{"formula": "HfZrB4", "sg": "P6/mmm", "case": "-2% biaxial strain in the (10-10) plane", "xc": "HISS", "V/N [Å3/atom]": 9.6}
{"formula": "triclinic PbSnCu8Pt6", "sg": "P-1, #2", "case": "-0.5% isotropic strain within the (001) plane", "xc": "PET-OMat-S (machine-learned potential)", "V/N [Å3/atom]": 14.7}
{"formula": "cubic potassium hexachlorotantalate(IV)", "sg": "Fm-3m, #225", "xc": "DFT-LDA", "V/N [Å3/atom]": 23.8, "experiment": "volume = 27.72 Å³/atom (293 K, diffraction)"}
{"formula": "γ-iron disilicide", "xc": "TM", "V/N [Å3/atom]": 12.6, "experiment": "FeSi2 (P4/mmm): volume = 12.47 Å³/atom (diffraction)"}
{"formula": "HfPdNiAl", "sg": "P-3m1", "xc": "optPBE-vdW", "V/N [Å3/atom]": 15.9}
{"formula": "MgFe2O4", "sg": "Imma", "xc": "DFT (PBEsol)", "V/N [Å3/atom]": 10.1, "experiment": "MgFe2O4 (P4122): volume = 9.98 Å³/atom (diffraction)"}
{"formula": "cubic barium boride", "sg": "Pm-3m, #221", "xc": "revPBE0", "V/N [Å3/atom]": 11.1, "experiment": "volume = 11.11 Å³/atom (diffraction)"}
{"formula": "Mn2N", "sg": "P-31m", "case": "spins parallel", "xc": "WC", "V/N [Å3/atom]": 9.5}